{"compound": "cubic CsCdCl3", "space_group": "Pm-3m", "method": "r2SCAN", "volume [Å3/atom]": 29.2, "measured": "volume 28.12 Å³/atom (diffraction)"}